crystal  symmetry  system  functional  remark  result  expt.
hexagonal intermetallic LaRh₂Zn₃  P6/mmm, no. 191  -  PBEsol+DMFT  -  long-time d-shell moment in the paramagnet (maximum over sites) 0.040 μB; maximum equal-time d-shell moment 1.071 μB; mass enhancement m*/m 1.054  -
orthorhombic Ca₂SnSe₂S  Imm2, no. 44  -  r²SCAN  -  mh* (harmonic average over directions) 0.261 m_0  -
monoclinic Sn₅C₂Ge₃  Cm, no. 8  -  HSE  -  E_f 0.50 eV/atom  -
monoclinic Cu₄Zn₂Si₂Se₇S  Pm, no. 6  -  HSE  -  atomic volume 21.1 Å³/atom  -
cubic spinel Zn2GeO4  Fd-3m  -  MN15  -  atomic volume 10.3 Å³/atom  Zn2GeO4 (R-3): volume 13.41 Å³/atom (diffraction)
tetragonal intermetallic HfTa₂Mo  P4/mmm, no. 123  -  N12  -  C13 135.6 GPa; C33 254.4 GPa; C44 2.65 GPa; Hill-averaged Poisson ratio 0.439; longitudinal sound velocity vl (polycrystalline) 3.804 km/s; polycrystalline transverse sound velocity 1.253 km/s  -
tetragonal CaCrMnP₂ (calcium chromium manganese phosphide)  I-4m2, no. 119  -  PBEsol+SOC  -  mean density of states in a window of roughly ±0.2 eV centred on EF 0.575 states/eV per atom; largest atomic spin magnetic moment 1.672 μB; maximum magnitude of the site-projected orbital moment 0.023 μB  -
zinc-blende ZnS  F-43m  -1% biaxial strain in the (110) plane  r²SCAN  -  calculated smallest direct gap 2.732 eV  unstrained ZnS (β, F-43m): band gap 3.6 eV (0 K)
BaPdF6  Fm-3m  -  HSE  -  atomic volume 22.2 Å³/atom  -
4H-stannic sulfide  P6₃mc, no. 186  (0001)-plane biaxial strain: +2%  r2SCAN+D3(BJ)  without LO-TO splitting  highest phonon wavenumber at q = 0 (without LO–TO splitting) 349 cm-1  unstrained SnS2 (P-3m1): highest zone-centre phonon 339 cm⁻¹ (single crystal, room-temperature far-infrared reflectivity)
trigonal TiNbAlC (titanium niobium aluminum carbide)  P-3m1, no. 164  -  r2SCAN+SOC  -  E_f -0.73 eV/atom  -
tetragonal intermetallic Mg₂YPd₃  P4/mmm, no. 123  -  HSE  -  atomic volume 17.9 Å³/atom  -
rhombohedral AcScF₆ (actinium scandium fluoride)  R-3m, no. 166  pressurized to 8 GPa  HSE  -  calculated band gap 9.06 eV  -
tetragonal Sr₂CaRuO₆ (strontium calcium ruthenium oxide)  I4/m, no. 87  -  r²SCAN  -  a 5.679 angstrom; unit-cell edge length c 8.399 angstrom; density 5.056 g/cm3; average nearest-neighbour interatomic distance 2.079 angstrom  -
A15 Mo₃Ga  -  -  DFT-LDA  -  atomic volume 14.5 Å³/atom  volume 15.11 Å³/atom (300 K, diffraction)
ZnIrF6  R-3  -  DFT-LDA  -  magnetic moment per atom 0.12 Bohr magnetons per atom  -